HSE06 hybrid DFT predicts that Al5N2As3 (Cm) (remark: doubtful: it includes the strain energy of another functional's geometry) has an energy of formation of -0.7 eV per atom.
HSE06 hybrid DFT predicts that AgCaAs (F-43m) has an energy of formation of -0.7 eV per atom.
DFT (PBEsol) gives InPd2Mn (Fm-3m) an energy of formation of -0.4 eV per atom.
TM gives InAuNi (F-43m) an energy of formation of 0.0 eV per atom.
r2SCAN-L predicts that ZnSiO3 ilmenite has an energy of formation of -2.2 eV per atom. Experimentally, ZnSiO3 (phase not stated) has a formation enthalpy of -1260 kJ/mol (298 K).
PBEsol+D3 gives HgSe (P42/mnm) an energy of formation of -0.2 eV per atom. When HgSe (F-43m) is measured, the formation enthalpy is -46 kJ/mol, or -0.24 eV/atom (298 K, thermochemical tables).
r2SCAN meta-GGA gives Te5Se3O18 (R3) (remark: doubtful: it includes the strain energy of another functional's geometry) an energy of formation of -0.9 eV per atom.
PET-OMat-S+D3(BJ) (machine-learned potential) predicts that Ga4TeSeS2 (Cm) has an energy of formation of -0.5 eV per atom.
r2SCAN meta-GGA predicts that IrNaK2F6 (Fm-3m) has an energy of formation of -2.5 eV per atom.
DFT (PBEsol) predicts that MgRb2C2O6 (R-3m) has an energy of formation of -2.0 eV per atom.
r2SCAN+rVV10 predicts that Al4Cu3Ru (P4/mmm) has an energy of formation of -0.4 eV per atom.
optB88-vdW predicts that Au2Si (Fm-3m) (remark: doubtful: it includes the strain energy of another functional's geometry) has an energy of formation of 0.1 eV per atom.
r2SCAN+D3(BJ)-ATM predicts that Mg3BeS3Se (R3m) (remark: doubtful: it includes the strain energy of another functional's geometry) has an energy of formation of -1.4 eV per atom.
r2SCAN meta-GGA predicts that Cu3Ni (I4/mmm) has an energy of formation of 0.0 eV per atom.
r2SCAN meta-GGA predicts that NaGaSe2 (I-42d) has an energy of formation of -1.0 eV per atom.
HSE06 hybrid DFT predicts that FeCo3Ni2Zn2N2 (Fmmm) has an energy of formation of -0.2 eV per atom.
mBEEF gives Be4HgSe2Te3 (R3m) (remark: doubtful: it includes the strain energy of another functional's geometry) an energy of formation of -0.4 eV per atom.
DFT (PBEsol) gives Sc4AsTe3 (Cmmm) an energy of formation of -1.3 eV per atom.
r2SCAN+SOC gives SnHgCu2TeSe3 (Cm) (remark: doubtful: it includes the strain energy of another functional's geometry) an energy of formation of -0.3 eV per atom.
LAK predicts that Al2In2SbAs3 (P-4m2) has an energy of formation of -0.4 eV per atom.
HSE06 hybrid DFT predicts that RhRu2Al3 (P4/mmm) (remark: doubtful: it includes the strain energy of another functional's geometry) has an energy of formation of -1.0 eV per atom.
WC gives InNi4Sc (F-43m) an energy of formation of -0.4 eV per atom.
DFT-LDA gives ordered Zr0.5Ti0.5Si (Pmn2_1) (remark: doubtful: it includes the strain energy of another functional's geometry) an energy of formation of -0.9 eV per atom.
DFT (PBEsol) predicts that AgRbI2O6 (Pm) has an energy of formation of -0.6 eV per atom.